Simulation summary

According to HISS, the Al$_{5}$CuIrNi$_{3}$ (110) surface [P4mm] (8.2 Å thick film) has an electron work function of 4.92 eV.
At the PET-OMAD-S (machine-learned potential) level, the AlW (100) surface [P4/nmm] (13.0 Å thick film) shows a specific surface energy of 2.86 J/m^2.
At the HSE06 level, orthorhombic ZnSiN2 [Pna21] shows a calculated largest energy gap near the Fermi level of 4.892 eV and a calculated energy gap between occupied and unoccupied states of 4.892 eV.
According to r2SCAN, N substituting for O in cubic O$_{3}$Re (4.17% N-doped) has a lattice constant a of 3.749 Å, a mean distance between the dopant and its 2 nearest neighbours of 1.834 Å and a relative change in volume per atom of 0.266 %.
At the MACE-MPA-0 (machine-learned potential) level, Cd substituting for Ag in Ag$_{2}$Al$_{4}$Ga [R$\bar{3}$m] (on 1 of 8 sublattice sites) shows a substitutional energy of 0.49 eV.
At the HISS level, Mo substituting for Ag in chalcopyrite AgAlS2 [I-42d] (1 in 8) shows a calculated largest energy gap near the Fermi level of 1.512 eV, a calculated energy gap between occupied and unoccupied states of 1.512 eV, a M$_{tot}$ per cell of 5 μ_B and a maximum site-projected spin moment of 3.485 μ_B. In the lab, undoped AgAlS2 (I-42d) shows a band gap of 3.13 eV (single crystal, room-temperature gap).
According to MACE-MPA-0 (machine-learned potential), Sc6O5 [C2/m] has a B$_{0}$ of 169 GPa.
At the r²SCAN+D3(BJ)-ATM level, the O$_{7}$PV$_{3}$ (11$\bar{2}$0) surface [R3m] (4.0 Å thick film) shows a valence band maximum below the vacuum level of 4.15 eV.
At the PET-OMat-S (machine-learned potential) level, PtPd4Cu4 [I4/mmm] shows a formation energy of -0.10 eV per atom.
According to r²SCAN+rVV10, monoclinic Ga$_{2}$S$_{3}$ [Cc] has a calculated largest energy gap near the Fermi level of 2.338 eV and a calculated energy gap between occupied and unoccupied states of 2.338 eV. In the lab, it shows a band gap of 3.2 eV.
At the HSE06 level, O substituting for S in Au$_{2}$BaS$_{4}$Sn [I222] (on 1 of 16 sublattice sites) shows a calculated largest energy gap near the Fermi level of 1.784 eV and a calculated energy gap between occupied and unoccupied states of 1.784 eV.
At the PBEsol level, NiCu2Al4 [I4/mmm] shows a D(E) averaged from about 0.4 eV below to about 0.4 eV above E$_{F}$ of 0.251 states/eV per atom.
According to rMGGAC, Mg$_{2}$PRu$_{2}$ [P4/mbm] has a D(E) averaged from about 0.2 eV below to about 0.2 eV above E$_{F}$ of 0.318 states/eV per atom.
According to SevenNet-0 (machine-learned potential), Al$_{5}$Sc$_{2}$Zr [I4/mmm] has a formation energy of -0.48 eV per atom.
According to SevenNet-l3i5 (machine-learned potential), Ag$_{4}$NbO$_{12}$Ta$_{3}$ [Im$\bar{3}$m] has a V/N of 12.8 Å³ per atom.
At the r2SCAN level, Ba3Ir4In4 [I-42m] shows a lattice constant a of 8.290 Å and a unit-cell parameter c of 8.290 Å.